First-principles data

compound & space group & case & experiment & method & remark & result \\
\hline
orthorhombic ZnSiN2 & Pna21 & Rh substituting for Zn, 1 in 8 & - & SCAN+rVV10 & doubtful: it includes the strain energy of another functional's geometry & substitution energy 3.5 eV \\
Sn$_{4}$Zn$_{3}$AgCa$_{2}$ & C222 & - & - & optB86b-vdW & - & density of states within about 0.4 eV of the Fermi level 0.259 states/eV per atom \\
SnHgNa$_{2}$Se$_{4}$ & I$\bar{4}$ & - & - & PET-OMAD-S (machine-learned potential) & - & shear modulus (Hill average) 5.34 GPa; Young's modulus (Hill average) 14.92 GPa; elastic constant C11 40.57 GPa; elastic constant C12 24.47 GPa; elastic constant C13 23.59 GPa; elastic constant C33 21.27 GPa \\
HfTi3Mo4C8 & P2/m & - & - & r²SCAN & - & density of states within about 0.4 eV of the Fermi level 0.320 states/eV per atom \\
CsMgTlF4 & I4mm & - & - & DFT-LDA & - & hole mass (harmonic mean over directions) 1.129 m_e \\
rock-salt SnAs & Fm-3m & - & - & GGA-PBEsol & - & formation energy -0.1 eV/atom \\
ordered Li$_{3}$PTe$_{1.5}$Se$_{2.5}$ & P1 & - & - & HSE & - & calculated band gap 2.2 eV \\
ordered Zr$_{0.125}$Ti$_{0.875}$N & Cmmm & neutral V$_\text{N}$ (site 2 of 3), pure-element reservoirs, 32-atom supercell & - & N12 & doubtful: it includes the strain energy of another functional's geometry & formation energy 2.3 eV \\
ordered WS$_{1.5}$Se$_{0.5}$ & Imm2 & neutral H$_\text{i}$, pure-element reservoirs, 24-atom supercell & - & AM05 & doubtful: it includes the strain energy of another functional's geometry & formation energy 1.3 eV \\
zircon (ZrSiO$_{4}$) & - & - & bulk modulus 227 GPa (zircon, tetragonal, single crystal, high-pressure single-crystal XRD) & GGA-PBEsol & - & bulk modulus 221 GPa \\
MgSeO$_{4}$ & Pnma & Br$_\text{O}$ (site 3 of 3), 1 out of 32 & - & DFT-LDA & doubtful: it includes the strain energy of another functional's geometry & substitution energy 3.4 eV \\
ZnRu$_{5}$Ta$_{4}$(110) & P4/mmm & slab thickness = 8.9 Å & - & HSE12 & doubtful: it includes the strain energy of another functional's geometry & surface energy 2.3 J/m2 \\
Li2O & P42/mnm & (001) surface, 13.8 Å film & - & GGA-PBEsol & - & ionization potential 4.9 eV \\
Ta5BGe3 & P63/mcm & neutral Ta vacancy (8-fold site), 36-atom cell & - & r2SCAN+D3(BJ) & - & density of states within about 0.4 eV of the Fermi level 0.375 states/eV per atom \\
GaPd$_{6}$Zr & P4/mmm & In$_\text{Pd}$ (next to 2 Ga, 8 Pd and 2 Zr), 1 out of 24 & - & r2SCAN+SOC & - & density of states within about 0.4 eV of the Fermi level 0.190 states/eV per atom \\
Cu$_{4}$AgCa$_{2}$As$_{3}$ & C222 & Si$_\text{As}$ (4-fold site), 1 out of 9 & - & HSE & - & density of states within about 0.4 eV of the Fermi level 0.210 states/eV per atom \\